Calculated properties

- Ir₃VNbMgSb₃ [Cm, monoclinic], gap: G0W0, wavelength: 365, period: 100, width: 30, height: 150: Meep, on r2SCAN with the gap of G0W0@r2SCAN wire-grid extinction ratio (ER) at λ = 365 nm 45.8 dB, wire-grid polarizer transmittance at 365 nm 61 %
- ordered Sn₀.₅Ge₀.₅Se [R3m, rhombohedral]: r2SCAN+rVV10 formation energy -0.30 eV/atom
- La₃BaSbSi₃O₁₃ [P2₁, monoclinic], temperature: 300: Boltzmann equation in the hybrid HSE06 average κ_L at 300 K (HSE06, BTE) 0.81 W/(m·K), lowest directional lattice thermal conductivity at 300 K from the Boltzmann transport equation with HSE06 0.78 W/(m·K), ratio of maximum to minimum directional lattice thermal conductivity at 300 K from the Boltzmann transport equation with HSE06 1.08, HSE06 average phonon linewidth-to-frequency ratio at 300 K 5.4 %, relative coherence contribution to the lattice thermal conductivity at 300 K (BTE, HSE06) 52.44 %
- Ta₂Bi₄PbO₁₁Te [P2₁, monoclinic]: r2SCAN density 9.31 g/cm^3, energy of cohesion 5.13 eV/atom
- SnMgAsP [R3m, rhombohedral]: r2SCAN formation energy -0.23 eV/atom
- MgZn3O4 [Pm-3m]: r2SCAN density 6.14 g/cm^3, energy relative to competing phases 74 meV per atom, energy of cohesion 4.08 eV/atom
- WAl₆O₁₂ [R3̄, rhombohedral], temperature: 300: Boltzmann equation in r2SCAN r2SCAN direction-averaged lattice thermal conductivity κ_L at 300 K 14.9 W/(m·K), r2SCAN BTE phonon thermal conductivity κ_ph in the direction of poorest heat conduction at 300 K 14.83 W/(m·K), ratio of κ_L in the most conductive direction to that in the least conductive at 300 K (Boltzmann transport, r²SCAN) 1.01, mean relative phonon linewidth at 300 K (BTE, r2SCAN) 0.83 %, relative coherence contribution to the lattice thermal conductivity at 300 K (BTE, r2SCAN) 4.39 %
- TlLi₃F₆ [R3, rhombohedral]: HSE06 computed minimum vertical gap between the valence and conduction bands 5.25 eV
- TiCa₂O₃ [Immm, orthorhombic]: r2SCAN atomic volume 13.3 A^3/atom
- Al₃Ga₂Lu₃O₁₂ garnet: r2SCAN magnetic moment 0.00 Bohr magnetons per atom
- FeCoNi6 [Fm-3m]: r2SCAN density 9.01 g/cm^3, energy relative to competing phases 12 meV per atom, energy of cohesion 4.72 eV/atom, DOS(E_F) 0.79 per eV per atom
- CuBaOSe [P4/nmm, tetragonal], nonmagnetic calculation: r2SCAN density 5.61 g/cm^3, energy of cohesion 4.21 eV/atom, DOS(E_F) 1.077 per eV per atom
- SnAlF₅ [P2₁, monoclinic]: r2SCAN atomic volume 13.4 A^3/atom
- CoYC [P4₂/mmc, tetragonal], temperature: 300: Boltzmann equation in r2SCAN mean relative phonon linewidth at 300 K (BTE, r2SCAN) 0.30 %, relative coherence contribution to the lattice thermal conductivity at 300 K (BTE, r2SCAN) 1.00 %
- Hg₄Pt [Im3̄m, cubic]: r2SCAN formation energy -0.15 eV/atom [experiment: formation enthalpy -82 kJ/mol (quoted)]
- Li₂HfC₃N₆ [R3̄c, rhombohedral]: r2SCANh atomic volume 11.4 A^3/atom
- Sn₂PbPo₃(103) slab [I4/mmm, tetragonal]: r2SCAN+rVV10 surface formation energy 0.41 J/m²
- ZnAl3ON3 [P3m1]: r2SCAN formation energy -1.66 eV/atom
- Pb2UO2(PO4)2 [P-1]: HSE06 computed band gap E_g 3.86 eV
- Ba9Si12O15(CN2)6N8 [P1]: PBE0 magnetic moment 0.00 Bohr magnetons per atom
- TaHfCP [P6̄m2, hexagonal]: PBEsol density 12.04 g/cm^3, energy relative to competing phases -6 meV per atom, DOS(E_F) 0.138 per eV per atom
- Be₂OsFe₂Si₃ [P4/mmm, tetragonal]: r2SCAN shear modulus of elasticity 176 GPa, E 414 GPa
- RuRhCuO₄ [Imma, orthorhombic]: r2SCAN atomic volume 11.0 A^3/atom
- Na₅K₂F(0001) slab [P3̄m1, trigonal]: r2SCAN surface formation energy 0.24 J/m²
- ordered BeTe₀.₈S₀.₂ [P2₁, monoclinic]: PBEsol, with the gap widened to HSE06's electronic part of the relative permittivity after widening the bandgap to that of HSE06 6.5, static dielectric constant ε_0 with a scissor correction to the HSE06 gap 7.8
- 1T-NbSe₂: r2SCAN+rVV10 intraband plasma frequency for a-axis polarisation 4.76 eV, plasma frequency ω_p along b 4.76 eV, plasma frequency ω_p along c 2.41 eV, maximum plasma frequency over all directions 4.76 eV
- Cu₂₁OTe₁₆ [Pm, monoclinic], wavelength: 633, thickness: 10: r2SCAN smallest principal plasma frequency ħω_p 1.44 eV, intermediate-to-maximum principal plasma frequency ratio 0.90, a* value 2, integrated solar absorptance A_sol of an optically flat surface 52 %, light transmittance τ_v of a layer of thickness 10 nm under daylight illumination 65 %, polarization contrast in reflectance at 633 nm 11 points
- WTi₃Mg₂N₆ [R3m, rhombohedral], spin-orbit: if heavy: the Boltzmann equation for a metal (on r2SCAN's electron-phonon coupling, with PBEsol's spin-orbit correction) intrinsic (phonon-limited) resistivity ρ at 300 K 107.58 uOhm cm, minimum over directions of the phonon-limited resistivity ρ at 300 K (r2SCAN, with SOC correction if any) 73.81 uOhm cm, resistivity anisotropy ρ_max/ρ_min (r2SCAN, with any spin-orbit correction) 17.16, electron MFP at 300 K (r²SCAN, incl. SOC correction if any) 2.8 nm, electron Drude lifetime τ_D at T = 300 K from r2SCAN, with spin–orbit correction if any 5.8 fs, r2SCAN resistivity of a square wire of width 8 nm at 300 K, including any spin-orbit correction 85.3 uOhm cm
- LaYO2Te [I4mm], temperature: 300: r2SCAN lattice contribution to the c-axis thermal conductivity at 300 K from Boltzmann transport theory at the r2SCAN level 2.32 W/(m·K)
- CdI [P6₃/mmc, hexagonal]: HSE06+D3 atomic volume 35.6 A^3/atom
- CsSb [Pnma]: r2SCAN+rVV10 density 4.65 g/cm^3, energy relative to competing phases 47 meV per atom, energy of cohesion 2.36 eV/atom, DOS(E_F) 0.34 per eV per atom [experiment: CsSb (P212121): density 4.58 g/cm³ (X-ray)]
- MgNaCl₃ [Pnma, orthorhombic]: a fit to the RPA's screening (on r2SCAN's bands) inverse screening length 1.29 Å⁻¹